First-principles data

When CsCl-type RhSm is calculated with r2SCAN (remark: 4f levels left out), the calculated band gap is 0.00 eV.
When CoBi₃₁O₃₂Se₁₆ (P4mm) is calculated with r2SCAN (remark: the magnetic order is undecided), the magnetic moment per atom is 0.04 μ_B/atom.
When Sr3Fe2O4Cl2 (I4/mmm) is calculated with r2SCAN, the magnetic moment per atom is 0.00 μ_B/atom.
When Zn₃CdTe₄ (P4̄3m) is calculated with G0W0 with spin-orbit coupling, the calculated band gap is 2.01 eV.
We ran r2SCAN on the (101̄0) face of ZnCoSb₂ (P3̄m1) (no spin) and found that its surface energy per unit area is 0.78 J/m^2.
We ran r2SCAN on Ti₂GeSi (P2₁/m) and found that its volumetric mass density is 5.32 g/cc, its decomposition energy (negative if stable) is 15 meV per atom, its energy of cohesion is 5.19 eV/atom and its DOS at the Fermi level is 0.24 per eV per atom.
We ran r2SCAN on the (101̄0) face of Mo₅Ta₂ (R3̄m) and found that its work function Φ is 3.99 eV.
When Ga₂La₂Si (Cmcm) is calculated with r2SCAN+rVV10 (remark: the magnetic order is undecided), the magnetic moment per atom is 0.10 μ_B/atom.
When Ga₂Cu₂Te₃Se (C2) is calculated with the study of doping limits (r2SCAN+rVV10, against HSE06's band edges), the n-type Fermi-level limit below EC is 0.689 eV and the p-type doping limit above the VBM is -0.35 eV.
When TiZrCa₂Si₂O₁₀ (P1̄) is calculated with HSE06, the calculated minimum vertical gap between the valence and conduction bands is 5.12 eV, the calculated E_gap with SO coupling is 5.08 eV, the volumetric mass density is 3.73 g/cc and the decomposition energy (negative if stable) is 10 meV per atom.
We ran r2SCAN+U on TaNiLaSrO₆ (Cm) and found that its enthalpy of formation is -3.09 eV/atom.
When AlCa₃As₃ (Pnma) is calculated with a fit to the RPA's screening (on r2SCAN's bands), the screening parameter is 1.19 Å⁻¹.
When CdCu₂SiTe₄ (Pmn2₁) is calculated with HSE06, the calculated minimum vertical gap between the valence and conduction bands is 1.39 eV.
We ran r2SCAN on HgTa₁₈Ge₁₁ (C2) and found that its volumetric mass density is 14.12 g/cc, its decomposition energy (negative if stable) is 131 meV per atom, its energy of cohesion is 6.48 eV/atom and its DOS at the Fermi level is 0.48 per eV per atom.
We ran r2SCAN on Ag₃SmSe₃ (R3̄) (remark: 4f moments left out) and found that its magnetic moment per atom is 0.00 μ_B/atom.
We ran r2SCAN on the (213̄1) face of WIn₆O₁₂ (R3̄) (remark: perhaps lowered by a distortion) and found that its surface energy per unit area is 1.01 J/m^2.
We ran r2SCAN+rVV10 on the (202̄1) face of Be (P6₃/mmc) and found that its work function Φ is 4.83 eV. Measurements on Be (P63/mmc) find a work function of 4.98 eV (thermionic).
We ran r2SCAN on In₃Hf₂Mg₃ (P4/mmm) and found that its compression modulus is 67 GPa.
We ran r2SCANh on cubic Zn₃N₂ and found that its calculated band gap is 0.77 eV. Experiment gives Zn3N2 (cubic anti-bixbyite, Ia-3) an optical gap of 1.35 eV (film, optical transmittance and reflectance).
We ran an estimate of Ce³⁺'s light (r2SCAN+U ΔSCF and a learned potential's force constants) on BaSiF₆ (R3̄m) and found that its estimated ΔE_Stokes(Ce³⁺) is 0.45 eV and its estimated FWHM of each of the two Ce³⁺ emission bands at room temperature is 259 meV.
When CdInSbTe (R3m) is calculated with HSE06, the calculated band gap is 0.70 eV.
We ran r2SCAN on BaGa4O7 (C2/c) and found that its enthalpy of formation is -2.29 eV/atom.
We ran r2SCAN+rVV10 on BiBaKO₄ (P4/nmm) and found that its compression modulus is 78 GPa.
When Na₄AlZrSi₂O₁₂P (Cc) is calculated with r2SCAN, the calculated minimum vertical gap between the valence and conduction bands is 4.98 eV.